Calculated properties

GGA-PBEsol run on Nb₂TaCN₂ [No. 12], at 4 GPa finished: mean atomic volume = 10.7 Å³ per atom
GGA-PBE run on Pb2F2ClBr [P4mm], +3% uniaxial strain along [100], other dimensions held finished: direction-averaged hole mass m_h (harmonic mean) = 1.350 m₀, ΔE vs. the undeformed cell = 4.192 meV/atom, uniaxial normal stress (compression negative) = 1.932 GPa
GGA-PBEsol run on Fe [No. 229] finished: net magnetization = 2.04 Bohr magnetons per atom; vs observed: saturation moment per atom 2.2 μB (bulk)
DFT-LDA run on NdLaTe6, sheet finished: net magnetization = 0.42 Bohr magnetons per atom
r²SCAN run on ordered PtSe₀.₂₅S₁.₇₅, free-standing 2D crystal, biaxial strain ε_∥ = +0.5% (remark: doubtful) finished: IP = 6.60 eV
r²SCAN run on Cu₃ScSe₃ [No. 148], at 5 GPa finished: electron effective mass m* = 0.91 m₀
PBE+D3(BJ) run on chalcopyrite InCuSe₂ [No. 122], +1% axial strain in the [001] direction finished: ΔE vs. the undeformed cell = 0.216 meV/atom, uniaxial normal stress (compression negative) = 0.348 GPa
GGA-PBEsol run on VGaCu₂Se₄ [No. 82], using the Cu₂GaAlSe₄ cell parameters finished: average nearest-neighbor distance = 2.395 angstrom, average of the 4 shortest interatomic distances from the V site = 2.413 angstrom
GGA-PBE run on Hf₅C₅O₂ [No. 12] finished: ρ = 11.13 g/cm^3, average nearest-neighbor distance = 1.947 angstrom, a = 10.97 angstrom, b-axis length = 3.283 angstrom, lattice parameter c = 8.969 angstrom, conventional-cell β = 114.5 deg
PET-MAD-S 1.6+D3(BJ) (machine-learned potential) run on β-Mg3As2 [P-3m1], -2% biaxial strain in the (10-10) plane finished: ΔE vs. the undeformed cell = 5.601 meV/atom, mean biaxial stress (tension positive) = -2.187 GPa
GGA-PBEsol run on InCu7O4 [C2/m] finished: bulk modulus B_0 = 90 GPa
PBE0@PBE run on ZrAl₂CaO₆ [No. 155] finished: calculated E_g (direct) = 6.321 eV
PBEsol+D3(BJ) run on CuPt-type In₀.₅Al₀.₅P, -3% biaxial strain parallel to (0001) finished: mean atomic volume = 21.3 Å³ per atom
PET-OMat-S (machine-learned potential) run on Au [Im-3m] finished: mean atomic volume = 18.0 Å³ per atom; vs observed: Au (Fm-3m): volume 16.88 Å³/atom (293 K, diffraction)
PW91 run on VScSi₂ [No. 51] (remark: doubtful: it includes the strain energy of another functional's geometry) finished: E_f = -0.31 eV per atom
GGA-PBE run on ordered PtGe₀.₅Si₀.₅ [No. 31], (010)-plane biaxial strain: +1.5%, cell clamped out of plane finished: density of states within about 0.2 eV of the Fermi energy = 0.264 states/eV per atom, ΔE vs. the undeformed cell = 7.070 meV/atom, mean biaxial stress (tension positive) = 4.711 GPa
rSCAN run on Heusler Pd₂LiGe [No. 225] finished: density of states within about 0.2 eV of the Fermi energy = 0.421 states/eV per atom, mean magnitude of the group velocity on the Fermi surface = 7.625 10⁵ m/s
MACE-MPA-0 (machine-learned potential) run on ordered CaSe₀.₂₅Te₀.₇₅ [No. 115] (remark: without LO-TO splitting) finished: highest optical phonon frequency at Γ = 210 1/cm
PET-OMat-S (machine-learned potential) run on SnCuAg₂ [No. 156] finished: shear modulus (VRH average) = 9.59 GPa, Hill-averaged Young's modulus = 27.59 GPa, stiffness matrix element C11 = 84.14 GPa, stiffness matrix element C12 = 74.31 GPa, stiffness matrix element C13 = 61.07 GPa, stiffness matrix element C33 = 122.5 GPa
GGA-PBEsol run on SiO₂ [No. 56] finished: mean atomic volume = 13.8 Å³ per atom; vs observed: SiO2 (P3221): volume 12.55 Å³/atom (diffraction)
CHGNet 0.3.0 (machine-learned potential) run on zinc-blende CuCl [No. 216], initially cubic ZB finished: mean atomic volume = 19.7 Å³ per atom; vs observed: volume 19.90 Å³/atom (diffraction)
PBE+D3(BJ) run on ordered Hf₀.₂Ti₀.₈S₀.₆Se₁.₄ [No. 156] finished: mean atomic volume = 20.4 Å³ per atom
GGA-PBEsol run on CdCsAs₃O₆ [No. 146] finished: stiffness matrix element C33 = 75.81 GPa, stiffness matrix element C44 = 12.43 GPa, VRH Poisson's ratio = 0.303, longitudinal sound speed in the polycrystalline material = 3.088 km/s, transverse sound velocity v_t of the polycrystalline aggregate = 1.642 km/s, θ_D^el = 201.6 K
DFT-LDA run on ReHfS₂Se₂ [No. 187] finished: density of states within about 0.2 eV of the Fermi energy = 0.440 states/eV per atom